compound, space group, system, theory, remark, result, observed
U2RuGa8, #123, under uniaxial strain of +1.6% in the [001] direction, PET-OMat-S (machine-learned potential), not the ground state, volume 18.9 Å³/atom, unstrained U2RuGa8 (P4/mmm): volume = 18.53 Å³/atom (diffraction)
Nb2Rh, Fmmm, -, HISS, -, volume 16.3 Å³/atom, -
Mg4CdHgS6, #1, keeping the Mg4CdHgSe6 lattice, B3LYP, -, calculated smallest direct gap 2.793 eV, -
TaTiV5Pd, Immm, -, DFT-PBEsol, -, volume 14.0 Å³/atom, -
silver aluminium selenide, #8, -, DFT-HSE06, doubtful: it includes the strain energy of another functional's geometry, energy relative to the I-42d order 185.3 meV/atom, -
AgNaZnSiTe4, #82, -, PET-MAD-S 1.6 (machine-learned potential), -, formation energy -0.38 eV/atom, -
Re4Fe2PtPd3, #99, -, DFT-r2SCAN, doubtful: it includes the strain energy of another functional's geometry, formation energy 0.34 eV/atom, -
Ba2BiI, R-3m, -, DFT-r2SCAN, -, bulk modulus 21 GPa, -
Ge2Si7C3, Cm, -, DFT-r2SCAN, -, volume 15.1 Å³/atom, -
MgNbOsAl, #216, -, DFT (LDA), -, volume 15.0 Å³/atom, -
NiTaNb2W4, C2/m, -, PET-OMat-S (machine-learned potential), -, formation energy 0.06 eV/atom, -
Zr3CN2, #164, -, PET-OMat-S (machine-learned potential), -, formation energy -1.43 eV/atom, -
Sn4S2SeTe, #160, keeping the Pb4S2SeTe lattice, DFT-r2SCAN, -, mean distance to the nearest neighbour 2.899 Å; mean distance from the Sn site to its 6 nearest neighbours 3.096 Å, -
Ca2Au5Al2, #123, -, PBEsol+D3(BJ), doubtful, density of states within about 0.2 eV of the Fermi level 0.434 states/eV per atom, -
HgSnSeTe, #186, at 3 gigapascals, r²SCAN+rVV10, -, volume 29.9 Å³/atom, -
Ta8Re, I4/mmm, -, DFT-PBEsol, -, bulk modulus 225 GPa, -
Zr3NiO, #63, under uniaxial strain of +0.5% in the [100] direction, DFT-PBEsol, -, volume 15.7 Å³/atom, -
TiPtSe4, #10, keeping the TiPtS4 lattice, r²SCAN+D3(BJ), -, density of states within about 0.2 eV of the Fermi level 0.178 states/eV per atom, -
CH6F6N3As, #166, at 6 gigapascals, B3LYP, -, calculated smallest direct gap 5.068 eV, -
CrFe2AuN, #123, -, PET-OMat-S (machine-learned potential), -, formation energy -0.12 eV/atom, -
Ga4SeS3, #12, "ordered, space group C2/m, 50% unlike pairs", revM06, doubtful: it includes the strain energy of another functional's geometry, energy relative to the Cm order -1.719 meV/atom, -
Ba3Au2Zn2P4, #164, biaxially strained by -3% in the (0001) plane, DFT-r2SCAN, -, "density of states within about 0.4 eV of the Fermi level 0.195 states/eV per atom; mean in-plane stress, positive in tension -3.837 GPa", -
Rb2ScSbTe4, P2/m, -, DFT-HSE06, -, calculated smallest direct gap 1.664 eV, -
Cd3ZnS2Se2, P3m1, -, vdW-DF, -, calculated smallest direct gap 0.665 eV, -